Crystal; Symmetry; System; Method; Volume per atom [Å3/atom]; measured
NNb; P6₃mc, hexagonal; -; PET-MAD-S 1.6 (machine-learned potential); 13.1; NNb (Fm-3m): volume = 10.57 Å³/atom (diffraction)
Ga₂LaNi; Cmmm, orthorhombic; at 9 GPa; PET-OMAD-S (machine-learned potential); 17.5; -